Calculated properties

When TaVNi in Amm2 is calculated with DFT (r2SCAN), the K_0 is 223 GPa. We ran DFT (r2SCAN) on NiCu4Al5 in C2/m and found that its K_0 is 134 GPa. When Mg₄Te₃Se in I4̄2m is calculated with r2SCAN+rVV10, the K_0 is 41 GPa. When Nb₈Rh₂₃Ag in P4/mmm is calculated with DFT (r2SCAN), the K_0 is 266 GPa. When Sc₁₅VC₈ in P3m1 is calculated with DFT (r2SCAN), the K_0 is 83 GPa. We ran DFT (r2SCAN) on FeCo₄Ga in C2/m and found that its K_0 is 181 GPa. We ran DFT (r2SCAN) on strontium dinitrate in Pa3̄ and found that its K_0 is 37 GPa. When Sr(NO3)2 (Pa-3) is measured, the bulk modulus is 33.66 GPa (293 K, from ultrasonic elastic constants). When Ir₇Ga in Fm3̄m is calculated with DFT-PBEsol, the K_0 is 349 GPa.